{"compound": "cubic PaOs₃", "space_group": "Pm3̄m", "method": "PBEsol", "mean atomic volume [Å³ per atom]": 16}
{"compound": "tetragonal barium peroxide", "space_group": "I4/mmm", "method": "r²SCAN", "mean atomic volume [Å³ per atom]": 17, "measured": "volume = 16.52 Å³/atom (diffraction)"}
{"compound": "Ca2AgO3", "space_group": "Immm", "method": "r²SCAN+rVV10", "mean atomic volume [Å³ per atom]": 14}
{"compound": "rhombohedral perovskite praseodymium aluminate", "method": "r²SCAN", "mean atomic volume [Å³ per atom]": 11, "measured": "volume = 10.78 Å³/atom (diffraction)"}
{"compound": "monoclinic Hg₃ZrTe₂Br₆", "space_group": "P2₁/c", "method": "r²SCAN+rVV10", "mean atomic volume [Å³ per atom]": 32}
{"compound": "tetragonal Hf₄PdAl", "space_group": "I422", "method": "r²SCAN+rVV10", "mean atomic volume [Å³ per atom]": 20}
{"compound": "tetragonal Sr₂TiGeO₆", "space_group": "P4/mmm", "method": "r²SCAN", "mean atomic volume [Å³ per atom]": 11}
{"compound": "hexagonal NaBeAs", "space_group": "P6₃/mmc", "method": "HSE06", "mean atomic volume [Å³ per atom]": 19, "measured": "volume = 18.85 Å³/atom (diffraction)"}
{"compound": "hexagonal Ba₂IrPtBr", "space_group": "P6̄m2", "method": "LDA", "mean atomic volume [Å³ per atom]": 29}
{"compound": "tetragonal Ag₄BrF₂", "space_group": "P4/mmm", "method": "r²SCAN+rVV10", "mean atomic volume [Å³ per atom]": 18}
{"compound": "tetragonal Pt₄SiBi₂", "space_group": "P4/nmm", "method": "r²SCAN+rVV10", "mean atomic volume [Å³ per atom]": 20}
{"compound": "KCdI", "space_group": "P4/nmm", "method": "HSE06", "mean atomic volume [Å³ per atom]": 56}
{"compound": "trigonal Li₅B₄", "space_group": "P3̄m1", "method": "r²SCAN", "mean atomic volume [Å³ per atom]": 13}
{"compound": "Li2GeP2", "space_group": "Fdd2", "method": "r²SCAN", "mean atomic volume [Å³ per atom]": 18}
{"compound": "orthorhombic LiTlCdO₃", "space_group": "Pmn2₁", "method": "r²SCAN", "mean atomic volume [Å³ per atom]": 12}
{"compound": "trigonal W₃P₂Se₆F₆", "space_group": "P321", "method": "r²SCAN+rVV10", "mean atomic volume [Å³ per atom]": 21}